Computed values

We ran HSE06 on rock-salt MgSe (Fm-3m) (-0.75% uniaxial strain along [111]) and found that its calculated direct band gap is 3.530 eV. Measurements on unstrained MgSe (zinc blende, F-43m) find a band gap of 4.05 eV (300 K).

We ran SevenNet-l3i5 (machine-learned potential) on Fe2Pd5Pt (I4/mmm, no. 139) and found that its polycrystalline shear wave velocity is 2.529 km s⁻¹ and its Debye temperature from elastic constants is 343.6 K.

We ran SCAN+rVV10 on C3SiTaTi (P3m1, no. 156) and found that its cell volume per atom is 12.4 Å³ per atom.

When Cd6Ga2N (Fm-3m, no. 225) is calculated with r²SCAN-L, the calculated E_g is 0.00 eV.

We ran GGA-PBEsol on CdMg2O4Zn (P-4m2, no. 115) and found that its ε(0) is 8.2.

We ran r²SCAN on MgCdZn2O4 (Cmmm) (+1.5% shear strain between [010] and [001]) and found that its calculated direct band gap is 1.525 eV.

When As2Ga5N2Sb (R3m, no. 160) (biaxial ε_∥ = +1%, (0001) plane) is calculated with r²SCAN, the unit-cell edge length a is 3.790 Å, the c-axis length is 46.62 Å, the crystallographic density D_x is 5.568 g/cc, the mean distance to the closest neighbouring atom is 2.188 Å, the smallest first-neighbour distance of arsenic is 2.368 Å and the longest As–neighbour distance in the first coordination sphere is 2.470 Å.

We ran r²SCAN on Al2AsIn2N3 (Pm, no. 6) and found that its density of states within about 0.4 eV of the Fermi energy is 0.085 states/eV per atom and its Γ-point frequency of the computational cell's topmost phonon branch is 635.1 1/cm.

We ran PET-OMat-S (machine-learned potential) on manganese(II) telluride (F-43m, no. 216) and found that its cell volume per atom is 32.5 Å³ per atom. In experiments on MnTe (P63/mmc), the volume is 26.62 Å³/atom (diffraction).

When In4LaSc (P6/mmm, no. 191) is calculated with HSE12+SOC, the calculated E_g is 0.00 eV.

We ran SOGGA11 on AlAs2Ga2N (I-4m2, no. 119) (under an applied pressure of 2.5 GPa) (remark: without LO-TO splitting) and found that its highest Γ-point phonon frequency is 461 1/cm.

When Cd3Ga2 (P-3m1, no. 164) (using the Ag3Ga2 cell parameters) is calculated with HISS+SOC (remark: doubtful), the density of states within about 0.2 eV of the Fermi energy is 0.314 states/eV per atom.

When Ge2MoTi3 (P4/mmm, no. 123) is calculated with r²SCAN+rVV10 (remark: doubtful: it includes the strain energy of another functional's geometry), the heat of formation is -0.46 eV atom⁻¹.

We ran r²SCAN on AlSr3 (P4/mmm, no. 123) and found that its bulk resistivity at room temperature is 32.3 μΩ-cm.

When Pt2Ta3 (Fmmm, no. 69) is calculated with optB86b-vdW, the calculated E_g is 0.00 eV.

When K3AlGa2Sb3H3 (Cm) is calculated with r²SCAN, the cell volume per atom is 25.8 Å³ per atom.

When gamma′-tetracobalt nitride (biaxial ε_∥ = +1.5%, (111) plane) is calculated with r²SCAN+rVV10, the cell volume per atom is 10.2 Å³ per atom.

We ran r²SCAN on Cu4Pt (I4/m, no. 87) and found that its calculated E_g is 0.00 eV.

When VW4Zr (F-43m, no. 216) is calculated with OFR2, the calculated E_g is 0.00 eV.

We ran GGA-PBEsol on AgCdGeNaSe4 (I-4, no. 82) (+1% uniaxial deformation along [100], cell otherwise fixed) (remark: without LO-TO splitting) and found that its highest Γ-point phonon frequency is 267 1/cm.

When Ag2AlGeSr (Imm2, no. 44) is calculated with HISS, the cell volume per atom is 22.0 Å³ per atom.

We ran HSE06 on Ba3GeOS4 (R3m, no. 160) and found that its CBM effective mass is 0.64 m_0.

We ran HSE06 on FeGaMnNi (F-43m, no. 216) (remark: doubtful: the run may have ended in a false, metastable or unconverged electronic or spin state) and found that its magnetic moment per atom is 1.86 μ_B/atom. Experimentally, it has a saturation moment per atom of 0.8625 μB (5 K, SQUID magnetometry).

When Ge3S3SeSn3Te2 (Cm, no. 8) is calculated with CAM-B3LYP, the calculated E_g is 2.84 eV.